Computed values

Compound	Space group	Case	Functional	Theoretical band gap [eV]	experiment
TiNb2Mn3	P4/mmm	+1% axial strain in the [100] direction	PBEsol+DMFT	0.00	-
KSeO2F	P2_1/m	+1.6% axial strain in the [100] direction	optB86b-vdW	3.78	-
Ba2ZnO2Cl2	C2/m	-	HISS+SOC	6.29	-
Au2AgZn4	R-3m	on the lattice of Au2CuZn4	r2SCAN	0.00	-
ZnGa2GeN4	Pmm2	-	HSE12	2.18	ZnGa2GeN4 (alloy, P63mc): band gap 3.02 eV
ZnGa2STe2Se	P1	-0.8% biaxial strain in the (100) plane	PBEsol	0.85	-
Ca6Se3O2	C2/m	-	N12-SX	0.71	-
chalcopyrite MgSiN2	I-42d	+4.5% uniaxial strain along [110], other dimensions held	PBEsol0	5.34	unstrained MgSiN2 (wurtzite-type superstructure, orthorhombic, Pna21): band gap 5.6 eV (powder, X-ray absorption and emission spectroscopy)
Ti3MoRu4	P4/mmm	-	HSE06	0.00	-
Cs2KMoBrF5	I4mm	+3% biaxial strain in the (001) plane, other dimensions held	LDA	1.10	-
LaInO3	P63/mmc	-	PBEsol0	4.20	-
GeSi7	Pmm2	+2% axial strain in the [001] direction	PBEsol	0.30	-
InGa2B2N5	R3m	at 1.5 gigapascals	r2SCAN+SOC	1.36	-
Cd2Mg2SSe3	P3m1	-	LDA	1.03	-
BaSn2	Imma	-	HSE06	0.00	-
Hf2TaN	Cmmm	-	LDA (VWN)	0.00	-
Hf2TaSe4Te2	P3m1	-	r2SCAN+rVV10	0.00	-
AgNaSn2Br6	R3	constrained to the AgNaSn2Cl6 lattice	HSE06	2.82	-
Ca3PdAs4	Immm	constrained to the Sr3PdAs4 lattice	SCAN	0.00	-
Mg2CdHg4S7	R3m	-	optB88-vdW	0.15	-
AgInSTe	I2_12_12_1	-	evGW@r2SCAN	1.07	-
BaMnGe	P4/nmm	-2% (100) biaxial strain	PBEsol+DMFT	0.00	-
Zr2TiNb6	Fmmm	-	HSEsol	0.00	-
CuZn2Al	Pmmn	-	r2SCAN	0.00	-